* hcp Tm: r2SCAN mean atomic volume 30.6 Å3/atom; vs experiment: volume = 30.10 Å³/atom (diffraction)
* orthorhombic Cd2SnO4: optB88-vdW mean atomic volume 13.0 Å3/atom; vs experiment: volume = 12.51 Å³/atom (diffraction)
* MgB4 (Pnma): AM05 mean atomic volume 8.8 Å3/atom; vs experiment: volume = 9.04 Å³/atom (diffraction)
* Hg2SO4 (P2/c): optB86b-vdW mean atomic volume 17.0 Å3/atom; vs experiment: volume = 16.59 Å³/atom (295 K, diffraction)
* Tl4CdI6 (P4/mnc): PBE mean atomic volume 40.6 Å3/atom; vs experiment: volume = 37.12 Å³/atom (diffraction)
* C14 NbFe2: MACE-MPA-0 (a learned potential that was trained on PBE), at its own relaxed structure and not DFT's mean atomic volume 13.3 Å3/atom
* α-CdSO4 (Pmn21): MS2 mean atomic volume 12.3 Å3/atom; vs experiment: volume = 12.12 Å³/atom (diffraction)
* K2Zn(CN)4 (Fd-3m): r2SCAN mean atomic volume 22.2 Å3/atom; vs experiment: volume = 22.41 Å³/atom (diffraction)